Calculated properties

Compound  Symmetry  Case  Theory  Remark  Result  measured
scheelite-type silver pertechnetate  I41/a  -  DFT (r2SCAN)  -  volume 14 Å³ per atom  volume 13.84 Å³/atom (100 K, diffraction)
YIn3O6  Pm  -  revPBE  doubtful: it includes the strain energy of another functional's geometry  energy of formation -1.8 eV per atom  -
14H-cadmium diiodide  -  nanosheet, N = 3 layers  HSE06@PBE  -  theoretical band gap 3.2 eV  bulk CdI2 (phase not stated): band gap 3.48 eV
Ga2InBAs4  Pm  Ge_Ga (site 1 of 2), 1 out of 8  PET-OMat-S (machine-learned potential)  -  substitution energy 0.9 eV  -